How well do first-principles methods describe NaAuSn (Pnma)?

Volume. Calculations give 24.25 Å³/atom with PBE and 23.33 Å³/atom with r2SCAN. Measurements give 22.83 Å³/atom (diffraction).